Calculated properties

With GGA-PBEsol, we obtain for RuIn2 (space group I4/mcm) (on the lattice of RuSn2) a density of electronic states g(E) within roughly 0.4 eV on either side of the Fermi level of 0.681 states/eV per atom, a shear modulus (VRH average) of 51.31 GPa, a Hill-averaged Young's modulus of 118.0 GPa, a C11 of 122.9 GPa, a C12 of 78.56 GPa and a C13 of 15.71 GPa. With WC, we obtain for NaLi2LaBi2 (space group P-3m1) (remark: doubtful: the gap is so narrow that the bands may be inverted) a direction-averaged hole mass m_h (harmonic mean) of 0.279 m₀. With rev-vdW-DF2, we obtain for ZrHfS3Se (space group Cm) (remark: doubtful) an electron effective mass of 0.56 m₀. Calculations on Ba3Mg4Zn2Sb6 (space group P31m) (under uniaxial strain of -0.8% in the [11-20] direction) with GGA-PBEsol yield an electron effective mass of 0.30 m₀. With GGA-PBEsol, we obtain for tetragonal tungsten bronze K2LaNb5O15 (space group P4/mbm) (remark: without LO-TO splitting) a maximum zone-center phonon frequency (no LO-TO splitting) of 910 1/cm. With r²SCAN, we obtain for Sc6O6SeS2 (space group P-31m) a C13 of 94.54 GPa, a C33 of 247.4 GPa, a C44 of 93.80 GPa, a polycrystalline Poisson's ratio ν (Hill average) of 0.271, an aggregate compressional wave velocity V_P of 7.832 km s⁻¹ and a polycrystalline shear wave velocity of 4.388 km s⁻¹. With SevenNet-0+D3(BJ) (machine-learned potential), we obtain for Sr2SeI2 (space group R-3m) a volume per atom of 37.9 A^3/atom. With MN15-L, we obtain for Cd2Al2Te5 (space group P-3m1) a computed E_g (direct) of 0.552 eV. With GGA-PBEsol, we obtain for Mg2GaSbN4 (space group Pmc21) a relative energy E_rel (reference: Pmn21 ordering) of 54.62 meV per atom. With r²SCAN, we obtain for CdSn4Se5 (space group I4/m) (at 4.5 GPa) a cell parameter a of 9.200 Å, a cell parameter along the c axis of 5.844 Å, a ρ of 6.594 g/cc, an average nearest-neighbour interatomic distance of 2.849 Å, a shortest Cd–neighbor distance in the first coordination shell of 2.810 Å and a maximum first-shell Cd–neighbour separation r_max of 2.922 Å. With CAM-B3LYP, we obtain for C3H3N7O3 (space group P-1) (+1.6% biaxial strain in the (100) plane) a computed bandgap energy of 7.51 eV. With r2SCAN0, we obtain for ordered MgSe0.125Te0.875 (space group Pmm2) (under uniaxial strain of +4.5% in the [010] direction) a computed E_g (direct) of 3.852 eV. Calculations on LaCuS3 (space group R-3c) with HSE06 (remark: doubtful: it includes the strain energy of another functional's geometry) yield a formation energy per atom of -1.09 eV atom⁻¹. Calculations on rutile NiF2 (space group P42/mnm) with WC yield a volume per atom of 10.9 A^3/atom. In experiments on it, the volume is 11.11 Å³/atom (diffraction). Calculations on UPt (space group Cmcm) (+3.6% (001) biaxial strain) with LDA yield a density of electronic states g(E) within roughly 0.2 eV on either side of the Fermi level of 2.572 states/eV per atom, an average Fermi velocity of 1.296 10⁵ m/s and a spin polarization around the Fermi energy of 5.06 %. With DD-RSH-CAM, we obtain for K2UO4 (space group I4/mmm) a computed bandgap energy of 6.36 eV.